First-principles data

| crystal | space group | case | functional | remark | V/N [Å³ per atom] | experiment |
|---|---|---|---|---|---|---|
| orthorhombic CN<sub>6</sub>O | Pnma | pressure: 3 GPa | r²SCAN+D3(BJ) | - | 11 | CN6O (Pnma) at ambient pressure: volume 13.58 Å³/atom (150 K, diffraction) |
| rock-salt HfC | Fm-3m | - | PET-OMat-S (machine-learned potential) | - | 13 | - |
| tetragonal Mg<sub>2</sub>SSe | I4<sub>1</sub>/amd | - | r2SCAN meta-GGA | - | 19 | - |
| orthorhombic Co<sub>2</sub>FeTi<sub>2</sub> | Immm | +2% uniaxial strain parallel to [001] | GGA-PBEsol | - | 13 | - |
| cubic Co<sub>4</sub>PtW | F-43m | - | HSE06 hybrid DFT | doubtful | 13 | - |
| cubic Mn<sub>3</sub>Sn | Fm-3m | - | PET-OMat-S (machine-learned potential) | not the ground state | 14 | Mn3Sn (P63/mmc): volume 15.77 Å³/atom (diffraction) |
| tetragonal HfSiSe (hafnium silicon selenide) | P4/nmm | - | DFT-LDA | - | 17 | volume 18.27 Å³/atom (diffraction) |
| tetragonal Al<sub>5</sub>CoNbRu<sub>5</sub> | I-4m2 | pressure: 6 GPa | r2SCAN meta-GGA | - | 13 | - |